| Compound | Space group | Case | Functional | Remark | Result | measured |
|---|---|---|---|---|---|---|
| Mg2Zn3O5 | Cm | Mn on the Zn site (site 1 of 2), 1 out of 9 | r2SCAN meta-GGA | - | net magnetic moment of the simulation cell (spin only) 5 μ_B; largest local spin magnetic moment μ_spin 4.404 μ_B | - |
| AgTl2CrCl6 | C2/m | neutral Cl interstitial, 30-atom cell, from the pure elements | DFT-LDA | doubtful: it includes the strain energy of another functional's geometry | formation enthalpy -0.55 eV | - |
| Zr3NbBi | C2/m | - | HSEsol | - | computed band gap 0.00 eV | - |
| (001) K2Pd3Te4 surface | Fmmm | film thickness 20.2 Å | DFT-LDA | - | VBM depth below vacuum 3.76 eV | - |
| V3W3Mo2 | Immm | - | PET-OMat-S (machine-learned potential) | - | lowest q = 0 optical phonon frequency ν_opt (minus sign if imaginary) 95.63 cm-1 | - |
| (10-10) PdNiGe surface | P-62m | film thickness 16.1 Å | MACE-MPA-0 (machine-learned potential) | - | surface formation energy 1.35 J m-2 | - |
| IrCo2Ga | F-43m | Zn on the Co site (next to 4 Co and 4 Ir), 1 out of 16 | PBEsol+DMFT | - | max. long-lived d moment (PM state) 1.789 μ_B; largest instantaneous d-electron local moment 1.983 μ_B | - |
| Y2PtAs2 | P63mc | (11-20) surface, 8.5 Å film | DFT (PBEsol) | doubtful: the gap is so narrow that the bands may be crossed or inverted | computed direct band gap 0.068 eV | - |
| Mn2GeBr6 | C2/m | sheet, 1 layer | HISS | - | CBM effective mass 0.45 m_0 | - |
| MgBi2F12 | P-1 | - | rVV10 | - | B0 24 GPa | - |
| Ti2Pd3 | C2/m | In on the Ti site, 1 out of 12 | HISS | - | N(E) within ~0.4 eV of EF 0.441 states/eV per atom | - |
| YNiCuSi2 | I-4m2 | neutral Cu self-interstitial, periodic cell with 25 atoms | HSE06 hybrid DFT | - | N(E) within ~0.4 eV of EF 0.272 states/eV per atom | - |
| WRh3 | P63/mmc | Mo substituting for W, 1 in 6 | HSE06 hybrid DFT | - | N(E) within ~0.4 eV of EF 0.551 states/eV per atom | - |
| SbTeCl | - | 2D slab | HSE06+D3(BJ) | doubtful | electron affinity (EA) 3.85 eV | - |
| CdHg4SSe4 | Imm2 | - | Stillinger-Weber (force field) | - | B0 55 GPa | - |
| CdS | R3m | neutral O interstitial, 40-atom cell | DD-r²SCANH | - | computed largest eigenvalue gap in the neighborhood of the Fermi level 2.142 eV; computed energy of the lowest unoccupied state relative to the highest occupied state 2.142 eV | undoped CdS (P63mc): band gap = 2.4 eV (bulk) |
| MgRh2Bi4 | R-3m | Pb substituting for Mg, 1 in 4 | SevenNet-0 (machine-learned potential) | - | substitution energy E_sub 0.80 eV | - |
| V2MoFe | Fm-3m | Ru on the Fe site, 1 out of 8 | r²SCAN+rVV10 | - | N(E) within ~0.4 eV of EF 0.566 states/eV per atom | - |
| Nb5Au2 | I4/mmm | - | HSE12 | - | N(E) within ~0.4 eV of EF 0.673 states/eV per atom | - |
| WRh5 | Amm2 | (010) surface, 8.2 Å film | HSE06 hybrid DFT | - | E_vac − EF 4.34 eV | - |
| α-V2O5 | Pmmn | - | PET-OMAD-S (machine-learned potential) | - | cell volume per atom 12.8 Å³ per atom | volume = 12.80 Å³/atom (292 K, diffraction) |
| (100) TaRuCo2 surface | I4/mmm | film thickness 5.5 Å | v2-sregTM | - | computed band gap 0.00 eV | - |
| Hf4ZrS10 | C2/m | As on the S site (site 1 of 5), 10% As doping | r²SCAN+D3(BJ) | - | unit-cell edge length a 13.01 angstrom; b lattice parameter 3.608 angstrom; lattice parameter c 14.19 angstrom; doped-site bond distance d_avg, averaged over the 3 nearest neighbours 2.705 angstrom; relative change in mean atomic volume -0.505 % | - |
| Rb2GeF6 | P63mc | neutral F vacancy (5-fold site), 36-atom cell | LC-ωPBE | - | computed energy of the lowest unoccupied state relative to the highest occupied state 7.681 eV; net magnetic moment of the simulation cell (spin only) 1 μ_B; largest local spin magnetic moment μ_spin 0.174 μ_B | - |
| Mn3FePdNi5 | Pmm2 | - | DFT-LDA | - | N(E) within ~0.4 eV of EF 1.391 states/eV per atom; near-EF spin polarization 9.05 %; largest local spin magnetic moment μ_spin 2.794 μ_B | - |
| (110) MgTiTa surface | P4/nmm | film thickness 4.6 Å | HSE06 hybrid DFT | - | N(E) within ~0.2 eV of EF 1.036 states/eV per atom | - |
| Ba8SrPt4 | P-1 | - | optPBE-vdW | - | N(E) within ~0.4 eV of EF 0.689 states/eV per atom | - |
| MgNbCo2 | Fm-3m | (110) surface, 6.3 Å film | r2SCAN meta-GGA | - | N(E) within ~0.2 eV of EF 0.709 states/eV per atom; near-EF spin polarization -25.16 %; largest local spin magnetic moment μ_spin 1.404 μ_B | - |
| Pd8In | I4/mmm | - | HISS | - | N(E) within ~0.4 eV of EF 0.660 states/eV per atom | - |
| K2GeF6 | Fm-3m | - | r²SCAN+rVV10 | - | enthalpy of formation -3.03 eV/atom | K2GeF6 (P-3m1): formation enthalpy = -2603 kJ/mol (at 298 K, by solution calorimetry) |
| CdInGaO4 | Cm | neutral In vacancy (6-fold site), 28-atom cell, from the pure elements | BEEF-vdW | doubtful: it includes the strain energy of another functional's geometry | formation enthalpy 6.99 eV | - |
| Y4Zr3O12 | P-1 | S substituting for O (site 1 of 6), 1 in 24 | HSE06 hybrid DFT | - | computed largest eigenvalue gap in the neighborhood of the Fermi level 4.997 eV; computed energy of the lowest unoccupied state relative to the highest occupied state 4.997 eV | - |